Computed values

At the MEAM (force field) level, Ni₅Mn₄ (space group I4/mmm, no. 139) ((001) biaxial strain, ε = -3%) (remark: not the ground state) shows an average volume per atom of 11.3 Å³/atom.
At the GGA-PBEsol level, HfNb3O8 (space group R-3m) shows an average volume per atom of 10.2 Å³/atom.
At the PET-OMAD-S+D3(BJ) (machine-learned potential) level, ZnNa₂SiSe₄ (space group I4̄, no. 82) (at 2 GPa) (remark: doubtful: it relaxed to a cell whose proportions differ from the given one's by over 8%) shows an average volume per atom of 21.9 Å³/atom.
According to GGA-PBEsol, Al₅InP₂As₄ (space group P3m1, no. 156) has an average volume per atom of 22.9 Å³/atom.
According to GGA-PBEsol, RhZnTe (space group F4̄3m, no. 216) ((110) biaxial strain, ε = -2.4%) has an average volume per atom of 18.5 Å³/atom.
According to MACE-MPA-0 (machine-learned potential), Co2PtGaGe (space group Amm2) (at 6 GPa) has an average volume per atom of 14.5 Å³/atom.
At the r2SCAN+D3(BJ) level, Nb₂PdS₆ (space group C2/m, no. 12) (at 0.5 GPa) shows an average volume per atom of 19.0 Å³/atom.
At the r2SCAN+D3(BJ) level, C₂₆H₁₀N₄ (space group P1̄, no. 2) (remark: doubtful: two programs disagree under rVV10) shows an average volume per atom of 10.8 Å³/atom. When it is measured, the volume is 12.45 Å³/atom (100 K, diffraction).
At the LDA level, PtMn₂Ti (space group P4/mmm, no. 123) (FM configuration) shows an average volume per atom of 12.7 Å³/atom.
At the HSE level, CaRbSbBr₆ (space group P312, no. 149) shows an average volume per atom of 40.4 Å³/atom.
At the GFN1-xTB (tight binding) level, Al₄Ga₂P₅As (space group P3m1, no. 156) ((0001) biaxial strain, ε = -3%) shows an average volume per atom of 20.9 Å³/atom.
According to Stillinger-Weber (force field), ZnCd₅Se₃Te₃ (space group P3m1, no. 156) has an average volume per atom of 29.8 Å³/atom.
At the MS0 level, SnSi₅CGe₅ (space group P3m1, no. 156) shows an average volume per atom of 20.4 Å³/atom.
According to PET-OMat-S+D3(BJ) (machine-learned potential), As₂SeSBr₂ (space group Pm, no. 6) has an average volume per atom of 25.7 Å³/atom.
At the GGA-PBEsol level, HfSi₅CGe₅ (space group P3m1, no. 156) shows an average volume per atom of 20.3 Å³/atom.
According to HSE, GaNb₂C (space group R3̄m, no. 166) has an average volume per atom of 14.5 Å³/atom.